First-principles data

[HSE06@PBE] rutile SnO2 (P42/mnm), (110) surface, 6.7 Å film: E_vac − E_VBM = 9.11 eV [experiment: SnO2 (rutile, P42/mnm): ionisation energy = 8.5 eV]
[PBE+D3(BJ)] TeI, sheet: E_vac − E_VBM = 5.39 eV
[rev-vdW-DF2] SnGeSeTe (Pmc21, orthorhombic), nanosheet, 1-layer (remark: doubtful): E_vac − E_VBM = 4.35 eV
[HSE06@PBE] MoSSe (P-3m1, trigonal), nanosheet, 1-layer (remark: doubtful): E_vac − E_VBM = 6.18 eV
[WC] InGa2Al3As6 (Cm, monoclinic), (0 1 0)-oriented surface, 12.2 Å thick film: E_vac − E_VBM = 5.08 eV
[rVV10] Ge2SbInS5 (P3m1, trigonal), nanosheet, 1-layer (remark: doubtful): E_vac − E_VBM = 5.75 eV
[PW91] InGaS3 (R3c, rhombohedral), (11-20)-oriented surface, 9.7 Å thick film: E_vac − E_VBM = 6.32 eV
[DFT (LDA)] zirconium titanate (P2/c, monoclinic), (0 0 1)-oriented surface, 12.7 Å thick film: E_vac − E_VBM = 6.45 eV
[DFT-PBE] MgZn2S3 (Cm, monoclinic), (0 1 0)-oriented surface, 11.5 Å thick film: E_vac − E_VBM = 5.93 eV
[DFT-r2SCAN] Mg3Zn2O5 (I4/mmm), (110) surface, 6.4 Å film: E_vac − E_VBM = 5.24 eV
[DFT-PBEsol] rh-indium(III) oxide, (0001)-oriented surface, 9.7 Å thick film: E_vac − E_VBM = 6.59 eV [experiment: In2O3 (Ia-3): ionisation energy = 8.15 eV]
[DFT (LDA)] bismuth bromide (C2/m, monoclinic), nanosheet, 1-layer: E_vac − E_VBM = 7.07 eV